DFT results

[PET-OMat-S (machine-learned potential)] cubic Li₃Sb, same cell size and shape as Li₃Bi: bulk elastic modulus = 23 GPa
[PET-MAD-S 1.6 (machine-learned potential)] AlInCu₂O₄ (C2/m, No. 12), +0.8% uniaxial deformation along [010]: energy relative to the unstrained structure = 0.395 meV per atom, uniaxial stress σ (positive in tension) = 1.385 GPa
[HSE06@PBE] cubic perovskite CaSnO3 (Pm-3m): computed electronic band gap = 3.5 eV; vs experiment: CaSnO3 (orthorhombic perovskite, Pnma): band gap = 4.4 eV
[GGA-PBEsol] NiFeTe₂ (P3̄m1, No. 164), under biaxial strain of -4.5% in the (101̄0) plane: atomic volume = 16 Å^3/atom
[MACE-MPA-0+D3(BJ) (machine-learned potential)] NbGaO₄ (P4̄m2, No. 115): atomic volume = 10 Å^3/atom; vs experiment: NbGaO4 (C2): volume = 12.59 Å³/atom (diffraction)
[LDA] ordered W₀.₅Mo₀.₅O₃ (Amm2, No. 38), -1.5% uniaxial deformation along [010]: energy relative to the unstrained structure = 1.471 meV per atom, uniaxial stress σ (positive in tension) = -2.323 GPa
[BLYP] MoS₂, free-standing 2D crystal (remark: without LO-TO splitting): highest-frequency Γ mode without LO–TO splitting = 434 1/cm
[r²SCAN+rVV10] 1T-HfSe₂ (P3̄m1, No. 164), under biaxial strain of +1% in the (0001) plane: lowest zone-centre optic mode frequency (negative when imaginary) = 104.2 1/cm
[vdW-DF-cx] SnAl2HfO6 (R3): electron effective mass = 0.78 m₀
[LDA] Ga₃As₂Sb (P3m1, No. 156), same cell size and shape as In₃As₂Sb: computed electronic band gap = 0.0 eV
[GGA-PBE] Ga₄In₄P₅As₃ (P1, No. 1): atomic volume = 25 Å^3/atom
[PET-OMat-S+D3(BJ) (machine-learned potential)] ordered Hf₀.₅Zr₀.₅Se₂ (C2/m, No. 12), -3% uniaxial deformation along [100]: energy relative to the unstrained structure = 3.457 meV per atom, uniaxial stress σ (positive in tension) = -1.562 GPa
[GGA-PBE] ordered Sn₀.₅Si₀.₅O₂ (P2, No. 3), +0.75% uniaxial deformation along [010]: electron effective mass = 0.52 m₀
[rev-vdW-DF2] ordered SnS₀.₂₅Se₀.₇₅ (Pm, No. 6), pressurized to 2 GPa: cell length a = 4.301 angstrom, lattice parameter b = 4.128 angstrom, lattice parameter c = 11.36 angstrom, calculated density = 6.125 g/cm3, avg. NN distance r_NN = 2.724 angstrom, mean Sn-site bond distance (CN = 3) = 2.773 angstrom
[WC] ordered Sn₀.₅Ge₀.₅O₂ (P2/c, No. 13), under biaxial strain of +1% in the (001) plane: electron effective mass = 0.16 m₀
[r²SCAN] InAu₂Lu (Fm3̄m, No. 225): cell length a = 6.870 angstrom, calculated density = 14.01 g/cm3, avg. NN distance r_NN = 2.975 angstrom, distance from gold to the closest atom in its first coordination shell = 2.975 angstrom, longest center-to-vertex distance in the Au coordination polyhedron = 2.975 angstrom; vs experiment: a = 6.822 Å (Heusler type, 298 K, cubic cell doubled relative to CsCl cell)
[GGA-PBE] Ti₂WHfSi₄ (Pm, No. 6), +2% strain along the [010] axis, no transverse cell relaxation: computed electronic band gap = 0.0 eV
[GGA-PBEsol] TaVO5 (P21/m), -1% uniaxial strain along [100]: atomic volume = 13 Å^3/atom; vs experiment: unstrained TaVO5 (Pnma): volume = 16.19 Å³/atom (diffraction)
[MACE-MPA-0+D3(BJ) (machine-learned potential)] AlScO₃ (R32, No. 155): G_H = 101.5 GPa, Young's modulus E in the Hill approximation = 259.9 GPa, elastic stiffness coefficient c11 = 363.8 GPa, elastic stiffness coefficient c12 = 150.4 GPa, elastic stiffness coefficient c13 = 116.3 GPa, elastic stiffness coefficient c33 = 301.4 GPa; vs experiment: AlScO3 (perovskite, Pnma): shear modulus = 140 GPa (isotropic aggregate value)
[LDA] SnS (P6̄m2, No. 187): θ_D from elastic constants = 213.3 K; vs experiment: SnS (orthorhombic layer, Pnma): Debye temperature = 300 K (calorimetric, three-dimensional Debye fit over narrow temperature range)
[WC] SnNiSb₂ (R3m, No. 160): computed electronic band gap = 0.0 eV
[GGA-PBEsol] Hf₂LaKO₆ (Amm2, No. 38): electron effective mass = 0.62 m₀
[LDA] alpha-SnO (P4/nmm, No. 129): bulk elastic modulus = 46 GPa; vs experiment: bulk modulus = 35 GPa (powder, energy-dispersive X-ray diffraction under pressure)
[GW (G₀W₀@LDA)] tausonite (TiSrO₃), +1.2% uniaxial deformation along [110]: computed electronic band gap = 3.3 eV; vs experiment: unstrained TiSrO3 (perovskite, Pm-3m): band gap = 3.25 eV (indirect)
[GGA-PBEsol] NaSbO₂ (P4mm, No. 99) (remark: doubtful): static k value = 18
[LDA] Sn4SSe7 (P3m1) (remark: doubtful: it includes the strain energy of another functional's geometry): formation energy = -0.2 eV atom⁻¹
[GGA-PBE] NiSi (F-43m): DOS within ~0.2 eV of E_F = 0.492 states/eV per atom, average v_F = 8.316 10⁵ m/s, structural energy difference relative to the P213 form = 641.4 meV per atom
[PET-OMat-S (machine-learned potential)] Au₃PdSr₂Ge₄ (I2₁2₁2₁, No. 24): bulk elastic modulus = 67 GPa
[GGA-PBEsol] Sn₃Cu (C2/m, No. 12), pressurized to 6 GPa: computed electronic band gap = 0.0 eV
[r²SCAN+D3(BJ)] Se (Pmma, No. 51), (001)-plane biaxial strain: +3%, cell clamped out of plane: DOS within ~0.2 eV of E_F = 0.500 states/eV per atom, average v_F = 9.517 10⁵ m/s, average in-plane stress (tensile positive) = 4.147 GPa
[Stillinger-Weber (force field)] ordered Cd₀.₅Hg₀.₅Te (P4̄m2, No. 115), under biaxial strain of +2% in the (100) plane: energy relative to the unstrained structure = 5.867 meV per atom, average in-plane stress (tensile positive) = 1.373 GPa
[SevenNet-0 (machine-learned potential)] In2GaP3 (Cc): θ_D from elastic constants = 289.1 K